crystal, symmetry, case, functional, remark, result, measured
RhPt, R-3m, -, PBEsol+DMFT, -, maximum PM-phase persistent d-shell moment 0.196 Bohr magnetons; maximum equal-time d-shell moment 1.302 Bohr magnetons; mass enhancement factor 1.150, -
tetragonal Ca2MgNAs, P4/mmm, -, vdW-DF, -, atomic volume 20.3 Å^3/atom, -
trigonal Y3AsS2, P-3m1, at the lattice parameters of Sc3AsS2, hybrid DFT (HSE06), -, computed bandgap 0.00 eV, -
monoclinic RbK3N4F2, Cm, at a pressure of 10 GPa, rMS-RPBEl, -, density of states within about 0.2 eV of the Fermi energy 0.365 states/eV per atom, -
tetragonal SrCuIn2Ge, I4mm, -, DFT (r2SCAN), -, "density of states within about 0.2 eV of the Fermi energy 0.238 states/eV per atom; intraband plasma frequency ω_p (isotropic average) 4.590 eV; ω_p (basal plane) 5.258 eV; ħω_p,c 2.814 eV; orientation-averaged ρλ product 22.03 10⁻¹⁶ Ω m²; product of resistivity and electron mean free path in the ab plane 17.11 10⁻¹⁶ Ω m²", -
orthorhombic SrCaPt2Ge6, Amm2, at the lattice parameters of BaSrPt2Ge6, DFT (r2SCAN), without LO-TO splitting, highest phonon wavenumber at q = 0 (without LO–TO splitting) 230 cm^-1, -
SrMgZnAl2, I-4m2, -, MACE-MPA-0 (machine-learned potential), -, Voigt–Reuss–Hill shear modulus 24.06 GPa; Hill-averaged Young's modulus 60.18 GPa; elastic stiffness constant C11 60.56 GPa; elastic stiffness constant C12 26.67 GPa; elastic stiffness constant C13 31.00 GPa; elastic stiffness constant C33 64.39 GPa, -
hexagonal Pd3Pt3GeSi2, P-6, -, DFT (PBEsol), -, bulk elastic modulus 214 GPa, -
orthorhombic V2WSi6, C222, -, PET-MAD-S 1.6 (machine-learned potential), -, formation energy from the elements -0.40 eV per atom, -
hexagonal La2CdCuSi2, P-6m2, -, WC, -, density of states within about 0.2 eV of the Fermi energy 0.801 states/eV per atom, -
hexagonal MgSn5, P-62m, "uniaxial ε_[0001] = +2.25%, ε_⊥ = 0", PET-MAD-S 1.6 (machine-learned potential), without LO-TO splitting, highest phonon wavenumber at q = 0 (without LO–TO splitting) 141 cm^-1, -
hexagonal BN, P-6m2, uniaxial strain ∥ [1-100]: -3%, r²SCAN+rVV10, -, atomic volume 8.6 Å^3/atom, unstrained BN (F-43m): volume = 5.91 Å³/atom (diffraction)
TiNbGaAl, Pmmm, +1% biaxial strain in the (100) plane, DFT (r2SCAN), without LO-TO splitting, highest phonon wavenumber at q = 0 (without LO–TO splitting) 329 cm^-1, -
tetragonal KBSiS4, I-4, -, SevenNet-l3i5 (machine-learned potential), -, bulk elastic modulus 40 GPa, -
tetragonal LiCuH, P4/mmm, -, DFT (PBEsol), -, atomic volume 9.2 Å^3/atom, -
trigonal HfTaN, P3m1, -, RPA@r²SCAN, -, formation energy from the elements -1.12 eV per atom, -
orthorhombic ThTeF2, Pmmn, -, mBJ, doubtful, orientationally averaged effective hole mass (harmonic average) 0.602 m_0, -
orthorhombic YHfNO2, I212121, -, WC, -, computed min. direct gap 2.865 eV, -
monoclinic CuF3, C2/m, "(001) biaxial strain, ε_∥ = -2.4%, ε_⊥ = 0", r²SCAN+D3(BJ), -, magnetic moment per atom 0.50 μ_B/atom, -
tetragonal CuAgB2S4, I-4, -, PET-MAD-S 1.6+D3(BJ) (machine-learned potential), -, atomic volume 14.9 Å^3/atom, -
orthorhombic Cu2ZnSiS2Se2, Fmm2, biaxially strained by -3% in the (001) plane, BLYP, -, ΔE vs. the undeformed cell 10.78 meV atom⁻¹; mean biaxial stress (tension positive) -2.710 GPa, -
rhombohedral Pb3HgSe2Te2, R3m, -, DFT (PBEsol), -, atomic volume 29.3 Å^3/atom, -
orthorhombic Cd3Zn2Se2Te3, Imm2, -, hybrid DFT (HSE06), -, lowest zone-center optical phonon frequency (negative if imaginary) 31.23 cm^-1, -
Ti2ZnSi, P4/mmm, -, r²SCAN+SOC, -, density of states within about 0.2 eV of the Fermi energy 0.601 states/eV per atom; average Fermi velocity 3.998 10⁵ m/s, -